Simulation summary

* LaAuAgGe2 (space group I-4m2), (100) surface, 4.4 Å film: HSE06 calculated electronic band gap 0.00 eV
* Ca2YAu2AgIn3 (space group Amm2), (010) surface, 20.3 Å film: MGGAC calculated electronic band gap 0.00 eV
* Mn2Ge, (10-10)-oriented slab, thickness ~14 Å, Fe replacing the outermost Mn atoms: r2SCAN calculated electronic band gap 0.00 eV
* orthorhombic SnAg2MgTe2Se2 (space group Fmm2): LAK calculated electronic band gap 0.42 eV
* monoclinic IrSbAs (space group P21/c), (001) facet, 8.8 Å thick layer: HSEsol calculated electronic band gap 0.00 eV [measured: bulk IrSbAs (phase not stated): band gap 0.4 eV (ceramic, thermal gap, approximate, from data up to 800 K, resistivity vs temperature)]
* Ba2SnBi2 (space group Immm): HISS calculated electronic band gap 0.00 eV
* tetragonal AgLaMgSi2 (space group I-4m2), (100) facet, 4.2 Å thick layer: HSE06 (remark: doubtful: the k-points may have missed a band edge, or a crossing of bands) calculated electronic band gap 0.20 eV
* hexagonal Bi5NbLa3 (space group P63/mcm): PBEsol calculated electronic band gap 0.00 eV
* tetragonal Cu4Ni4Rh (space group I4/mmm), (001) facet, 7.0 Å thick layer: HSE06 calculated electronic band gap 0.00 eV
* tetragonal CuCa2O2Cl2 (space group I4/mmm), (100) facet, 7.6 Å thick layer: HSE06 calculated electronic band gap 0.00 eV [measured: bulk CuCa2O2Cl2 (I4/mmm): optical gap 2.04 eV (charge-transfer peak in steady-state reflectivity at room temperature)]
* Au3Cu2 (space group C2/m): HSE03+SOC calculated electronic band gap 0.00 eV
* rhombohedral Ga2PdSr (space group R-3m), (11-20) facet, 8.6 Å thick layer: PBEsol calculated electronic band gap 0.00 eV